Task: estimate the PBEsol result for NbZr2TiO8 (C2/m).
Answer: average Nb-site bond length (6 nearest neighbors) 2.015 angstrom

Q: What does WC give for HfTiN2 (No. 123)?
A: The E_f is -1.85 eV atom⁻¹.

Q: What does r2SCAN give for NdLaCrGa6 (No. 216)?
A: The density of states within about 0.2 eV of the Fermi energy is 0.687 states/eV per atom, the spin polarization ratio near the Fermi energy is 36.69 % and the maximum local spin moment is 3.034 μ_B.

Q: What does PET-OMat-S (machine-learned potential) give for Fe2Co2PtNi (No. 38) (+2.4% (010) biaxial strain, out-of-plane dimension fixed)?
A: The ΔE vs. the undeformed cell is 15.64 meV atom⁻¹ and the average of the two in-plane principal stresses (tension taken as positive) is 8.306 GPa.

Q: What does MACE-MPA-0 (machine-learned potential) give for Ba3HfTi2O9 (P4/mmm) (+1% uniaxial strain along [001])?
A: The average volume per atom is 13.8 Å^3/atom.

Task: estimate the r2SCAN result for SnCdSeTe (No. 123).
Answer: ρ_calc 6.582 g/cm³, average nearest-neighbor distance 2.998 angstrom, unit cell dimension a 4.240 angstrom, unit-cell parameter c 6.142 angstrom and average Cd-site bond length (6 nearest neighbors) 3.022 angstrom

Task: estimate the WC result for GeHgSTe (P4/mmm).
Answer: calculated bandgap 0.00 eV

Task: estimate the MACE-MPA-0 (machine-learned potential) result for MnFePtNi (No. 47) (uniaxial [001] strain of -1.5%).
Answer: ΔE vs. the undeformed cell 1.283 meV atom⁻¹ and applied uniaxial stress (σ > 0 for tension) -2.194 GPa

Q: What does PBE give for a two-dimensional (2D) nanosheet of SnSb2Se2Te2 (uniaxially strained by +3.2% along a shortest lattice vector) (remark: doubtful)?
A: The conduction band minimum below the vacuum level is 4.60 eV.

Q: What does PET-OMat-S (machine-learned potential) give for Cd5HgS6 (No. 156) (remark: without LO-TO splitting)?
A: The highest phonon wavenumber at q = 0 (without LO–TO splitting) is 280 1/cm.

Q: What does r2SCAN+D3(BJ) give for WMoSe4 (No. 187)?
A: The average volume per atom is 20.5 Å^3/atom.

Task: estimate the PBEsol result for Mg3CTe (Pm-3m) (+1.2% biaxial strain in the (001) plane).
Answer: ρ_calc 3.913 g/cm³, average nearest-neighbor distance 2.420 angstrom, minimum first-shell distance around Mg 2.214 angstrom, longest Mg bond length in the first coordination shell 2.257 angstrom and ε_zz (z normal to the (001) plane) -0.728 %

Experimentally, EuTiO3 (perovskite, slightly tetragonal at low temperature, I4/mcm) has a saturation moment per atom of 1.346 μB (powder, SQUID magnetometry).
Q: What does r2SCAN+rVV10 give for cubic europium(II) titanate?
A: The net spin moment is 1.39 μ_B/atom.

Experiment gives KNbO3 (P4mm) a volume of 12.98 Å³/atom (diffraction).
Task: estimate the rSCAN result for rhombohedral potassium metaniobate.
Answer: average volume per atom 13.2 Å^3/atom

Q: What does PET-OMat-S (machine-learned potential) give for PbZn2N2 (No. 10)?
A: The G_VRH is 41.82 GPa, the Young's modulus (Voigt–Reuss–Hill average) is 101.0 GPa, the Poisson's ratio from the Hill-averaged bulk and shear moduli is 0.208, the longitudinal wave speed c_L in a polycrystal is 3.798 km s⁻¹, the isotropic aggregate V_S is 2.306 km s⁻¹ and the Debye temperature from elastic wave velocities is 304.6 K.

Task: estimate the GW (G0W0@PBEsol) result for MgAlSe2I (No. 10).
Answer: calculated bandgap 2.12 eV

Q: What does AM05 give for ScInN2 (No. 166) (+0.75% biaxial strain parallel to (0001)) (remark: without LO-TO splitting)?
A: The highest phonon wavenumber at q = 0 (without LO–TO splitting) is 564 1/cm.

Q: What does PBE give for Sr2HfTiO6 (Amm2) (-2% uniaxial strain along [010])?
A: The longest O bond length in the first coordination shell is 2.091 angstrom and the mean transverse strain ε_trans is 0.503 %.

Q: What does PBEsol give for EuPb3 (No. 123)?
A: The density of states within about 0.4 eV of the Fermi energy is 1.055 states/eV per atom and the maximum local spin moment is 6.564 μ_B.

Q: What does LAK give for HfTiSi2 (No. 47)?
A: The density of states within about 0.2 eV of the Fermi energy is 0.429 states/eV per atom.

Q: What does r2SCAN give for zinc-blende SnGe?
A: The K_0 is 56 GPa.

Q: What does MACE-MPA-0 (machine-learned potential) give for Lu2TaNbO8 (No. 3) (-2.4% biaxial strain parallel to (010))?
A: The average volume per atom is 12.1 Å^3/atom.

Task: estimate the r2SCAN result for PbSrSn2O6 (No. 123).
Answer: softest optical mode frequency at q = 0 (negative if unstable) -82.58 1/cm

Task: estimate the LDA result for Sc3GaAlN5 (No. 160).
Answer: directionally averaged hole effective mass (harmonic mean) 0.653 mₑ